DFT results

Compound; Space group; System; experiment; Method; Remark; Result
diiron silicide; P-3m1, no. 164; -; -; SCAN+rVV10; doubtful; "electronic DOS in a window of about ±0.2 eV centered on the Fermi energy 0.268 states/eV per atom; spin polarization ratio near the Fermi energy 81.20 %; largest local magnetic moment (spin contribution) 2.747 μB"
SnB2TiO6; R-3, no. 148; ε_biax = +1.6% in the (11-20) plane, all other strains zero; -; DFT-r2SCAN; -; "E_strained − E_unstrained 4.853 meV atom⁻¹; average in-plane stress (σxx + σyy)/2 (tensile > 0) 4.199 GPa"
Pb2SnSTe2; P3m1, no. 156; (0001) in-plane biaxial strain of +0.8%; -; DFT-r2SCAN; -; "E_strained − E_unstrained 0.834 meV atom⁻¹; average in-plane stress (σxx + σyy)/2 (tensile > 0) 0.532 GPa"
1T-tantalum diselenide; -; uniaxial strain ∥ [1-100]: +1%; -; rVV10; -; "electronic DOS in a window of about ±0.2 eV centered on the Fermi energy 0.570 states/eV per atom; average Fermi velocity 4.814 10⁵ m/s; E_strained − E_unstrained 0.874 meV atom⁻¹; uniaxial stress (tension positive) 1.135 GPa"
RbK2Cu3Cl6; C2/m, no. 12; -; -; optB88-vdW; -; formation energy per atom -1.40 eV/atom
Fr2CsH3; I4/mmm, no. 139; -; -; DD-r2SCANH; -; calculated direct band gap 4.211 eV
Hf2TiN; P63/mmc; -; -; DFT-HSE06; without LO-TO splitting; highest optical phonon frequency at Γ 510 cm⁻¹
wurtzite zinc telluride; -; -; ZnTe (P63mc): band gap 2.3 eV (nanostructure, micro-photoluminescence of single nanowires at room temperature); r2SCAN0; -; calculated direct band gap 3.262 eV
MgBe2S3; Cc, no. 9; -; -; optB86b-vdW; -; average volume per atom 16.9 Å^3/atom
BSe; R3m; -; -; vdW-DF-cx; -; average volume per atom 16.4 Å^3/atom
gold; Fm-3m, no. 225; -; volume 16.88 Å³/atom (293 K, diffraction); vdW-DF3-opt2; -; average volume per atom 17.5 Å^3/atom
LiNa2BiCl6; R3, no. 146; -; -; DFT-HSE06; -; calculated direct band gap 5.072 eV